Computed values

Task: estimate the HSE06 result for Fe4Co (Fmmm).
Answer: net moment 2.6 μB per atom

Q: What does SOGGA give for HfTiV10 (C2/m)?
A: The calculated band gap is 0.0 eV.

Task: estimate the LDA result for a (100)-oriented CeCuOTe surface (P4/nmm) (film thickness 8.1 Å).
Answer: net moment 0.2 μB per atom

Task: estimate the LDA result for MgTe (magnesium telluride) (Fm-3m).
Answer: median energy of the optical transitions 4.126 eV

Task: estimate the SG4 result for a (101)-oriented ScMo2Al4 surface (I4/mmm) (film thickness 12.3 Å) (remark: doubtful: it includes the strain energy of another functional's geometry).
Answer: surface energy 2.0 J/m²

Q: What does r2SCAN give for neutral V_Al in chalcopyrite silver aluminum sulfide (I-42d) (supercell of 40 atoms) (remark: doubtful: the moment doesn't fit the electron count, so bands are partly filled on this k-mesh)?
A: The net spin moment of the cell is 0.787 μB and the largest spin moment on one atom is 0.072 μB.

Q: What does PBEsol give for the (100) facet of GaSb (gallium antimonide) (I-4m2) (film thickness 5.5 Å)?
A: The work function is 4.4 eV.
As measured, GaSb (F-43m) has a work function of 4 eV (single crystal, (100) face, p-type).

Task: estimate the r2SCAN result for a (11-20)-oriented LaRhGa surface (P6_3/mmc) (film thickness 6.5 Å) (remark: doubtful: the cell's symmetry or starting geometry may have kept it from a lower structure).
Answer: surface energy 1.3 J/m²

Task: estimate the PBEsol result for As_Si in Ir2Si (Pnma) (on 1 of 8 sublattice sites).
Answer: density of states within about 0.4 eV of the Fermi level 0.508 states/eV per atom

Task: estimate the HSE06 result for the (110) surface of TlPS3 (Immm) (20.5 Å film).
Answer: mean distance to the nearest neighbour 2.268 Å, distance between the film's outermost nuclei 18.78 Å and shortest distance between two atoms 1.968 Å

Task: estimate the PBEsol result for CaFeOSe (P2_1) (remark: doubtful).
Answer: calculated widest gap near the Fermi level 0.660 eV
Measurements on CaFeOSe (Pnma) find an optical gap of 1.83 eV (taking the gap as indirect, at room temperature, by optical absorption, on a single crystal).

Q: What does PBEsol give for BaAgCdGe2 (F222) (remark: doubtful: it relaxed to a cell whose proportions differ from the given one's by over 8%)?
A: The density of states within about 0.4 eV of the Fermi level is 0.271 states/eV per atom.